According to DFT-PBEsol, InF3 (space group R-3c) (started as R-3c) has a calculated min. direct gap of 4.255 eV. As measured, it has a band gap of 8.2 eV. At the DFT (r2SCAN) level, rhombohedral Sc₅B₂N₇ (space group R3m) shows a calculated min. direct gap of 2.338 eV. At the DFT-PBE level, tetragonal PbHfO₂S (space group P4/mmm) (external pressure of 12 GPa) shows a calculated min. direct gap of 1.375 eV. At the PBE0@PBE level, MgZnO2 (space group R-3m) shows a calculated min. direct gap of 5.566 eV. As measured, MgZnO2 (alloy, P63mc) has a band gap of 4.5 eV (film).